monoclinic CaMgScWO<sub>6</sub> (Cm)
functional: r²SCAN+D3(BJ)
average volume per atom: 11 A^3/atom

Ba4Li3AgP4 (Imm2)
functional: DFT (r2SCAN)
remark: without LO-TO splitting
highest-frequency Γ mode without LO–TO splitting: 366 cm⁻¹

monoclinic ordered Ni<sub>4</sub>Sn<sub>0.5</sub>Ge<sub>0.5</sub> (C2/m), on the lattice of Pd8SnGe
functional: BEEF-vdW
D(E) averaged from about 0.2 eV below to about 0.2 eV above E<sub>F</sub>: 1.781 states/eV per atom
spin polarization near the Fermi level: -52.56 %
max. atomic spin moment m<sub>s</sub>: 0.384 Bohr magnetons

monoclinic zinc pyroarsenate (C2/m)
functional: hybrid DFT (HSE06)
formation energy from the elements: -1.4 eV atom⁻¹

Ge2Si (P-3m1), +1.5% biaxial strain in the (0001) plane, other dimensions held
functional: hybrid DFT (HSE06)
theoretical E<sub>g</sub> (direct): 0.954 eV

cubic NiZrF<sub>6</sub> (Fm-3m)
functional: hybrid DFT (HSE06)
magnetic moment: 0.2 μB per atom

monoclinic GaB<sub>4</sub>As<sub>5</sub> (Cm)
functional: MACE-MPA-0 (machine-learned potential)
average volume per atom: 15 A^3/atom

monoclinic In<sub>6</sub>Bi<sub>2</sub>SbTe<sub>2</sub>Se (Cm)
functional: DFT (r2SCAN)
formation energy from the elements: -0.2 eV atom⁻¹

YC8 (P6/mmm)
functional: RPA@r²SCAN
formation energy from the elements: 0.0 eV atom⁻¹

tetragonal Co<sub>4</sub>NiPtGa<sub>6</sub> (I4/mmm), at 5 GPa
functional: r²SCAN+SOC
average volume per atom: 12 A^3/atom

fergusonite LaNbO4 (C2/c), -1.2% biaxial strain in the (001) plane
functional: PET-OMAD-S (machine-learned potential)
average volume per atom: 14 A^3/atom
measured: unstrained LaNbO4 (C2/c): volume 13.85 Å³/atom (diffraction)

monoclinic YSc<sub>3</sub>O<sub>8</sub> (Cm), +0.8% biaxial strain in the (010) plane
functional: DFT (LDA)
theoretical band gap: 3.3 eV

Ba2CrNbS4O2 (I4/mmm)
functional: DFT (r2SCAN)
remark: not the ground state; doubtful: the cell and its end members may not have kept one structure
mixing energy relative to Ba<sub>2</sub>CrNbO<sub>6</sub> and Ba<sub>2</sub>CrNbS<sub>6</sub> in the Fm-3m structure: 49.73 meV per atom

monoclinic CsPdBr<sub>3</sub> (C2/m)
functional: PBEsol+DMFT
theoretical band gap: 1.5 eV

cubic Y<sub>3</sub>LuAl<sub>4</sub> (Im-3m)
functional: PET-OMat-S (machine-learned potential)
formation energy from the elements: -0.4 eV atom⁻¹

orthorhombic K<sub>2</sub>AuBr<sub>2</sub>Cl<sub>2</sub> (Cmmm)
functional: DFT-PBEsol
v<sub>t</sub> (polycrystal): 1.344 km s⁻¹
elastic-constant Debye temperature T<sub>D</sub>: 142.1 K

rhombohedral zinc hexafluorostannate (R-3)
functional: DFT (LDA)
average volume per atom: 10 A^3/atom

tetragonal ordered Mg<sub>0.4</sub>Hg<sub>0.2</sub>Zn<sub>0.4</sub>Se (I-4m2), at 0.5 GPa
functional: HISS+SOC
theoretical band gap: 2.2 eV

orthorhombic Ba<sub>2</sub>PtAu (Amm2), at 6 GPa
functional: HSE12s
remark: without LO-TO splitting
highest-frequency Γ mode without LO–TO splitting: 125 cm⁻¹

trigonal BaBi<sub>2</sub>S<sub>6</sub> (P-31m)
functional: DFT-PBEsol
average volume per atom: 29 A^3/atom

rhombohedral Sc<sub>4</sub>S (R-3m)
functional: r²SCAN+D3(BJ)
formation energy from the elements: -0.8 eV atom⁻¹

monoclinic InAl<sub>2</sub>PAs<sub>2</sub> (Cm)
functional: hybrid DFT (HSE06)
theoretical band gap: 2.0 eV

triclinic ordered Si<sub>0.75</sub>Ge<sub>0.25</sub>TeI (P1), -2.25% biaxial strain in the (010) plane
functional: PET-OMat-S+D3(BJ) (machine-learned potential)
remark: without LO-TO splitting
highest-frequency Γ mode without LO–TO splitting: 470 cm⁻¹

monoclinic AsSCl (P2<sub>1</sub>/m)
functional: r²SCAN+D4
electron effective mass: 0.45 m₀